DFT results

When Hf5Si3 [No. 193] is calculated with WC, the density of states within about 0.4 eV of the Fermi level is 0.497 states/eV per atom.
We ran DFT (PBE) on RbAu3Se2 [P-3m1] (+1.5% uniaxial strain along [0001]) and found that its mean transverse strain is -0.435 %.
When Rb2CrO3 [No. 64] is calculated with PBE+U, the formation energy is -2.0 eV/atom.
We ran PET-MAD-S 1.6 (machine-learned potential) on InGaO2 [No. 194] and found that its volume is 13 Å³/atom.
When Pb2HfZrO6 [No. 123] is calculated with DFT-LDA, the computed band gap is 2.3 eV.
When a sheet of H2MnO2 (biaxial in-plane strain ε = +2%) is calculated with r2SCAN meta-GGA, the electron affinity is 1.3 eV.
We ran DFT-LDA on a sheet of GaTe (biaxial in-plane strain ε = -0.5%) and found that its ionization energy is 5.1 eV.
When LiNbO3-type InFeO3 [No. 161] is calculated with LAK (remark: not the ground state), the net magnetic moment is 1.0 μB/atom.
As measured, unstrained Cs2SnCl6 (Fm-3m) has an optical gap of 4.39 eV (powder, UV-vis absorption edge). When vacancy-ordered double perovskite Cs2SnCl6 ((001)-plane biaxial strain: -2%) is calculated with PBE0@PBE, the computed band gap is 4.6 eV.
We ran DFT (PBE) on CoIr2GeSi4 [Pm] (at 12 GPa) and found that its lattice constant a is 5.234 Å, its lattice constant b is 3.519 Å, its lattice constant c is 5.891 Å, its density is 9.617 g/cm³, its mean distance to the nearest neighbour is 2.348 Å and its mean distance from the Ge site to its 6 nearest neighbours is 2.532 Å.
Experimentally, CaCd2P2 (P-3m1) at ambient pressure has a volume of 22.28 Å³/atom (diffraction). When CaCd2P2 [No. 164] (pressure: 1.5 GPa) is calculated with DFT (PBE), the volume is 22 Å³/atom.
We ran HSE06@PBE on Na2CO3 [C2/m] and found that its computed smallest direct gap is 5.955 eV.